compound  space group  lab value  theory  calculated least direct gap [eV]
alpha-calcium fluoride  -  smallest direct gap = 12.1 eV (far-UV reflectance)  HSE06  9.72
NH4CrCl3  Cc  -  HSE06  3.37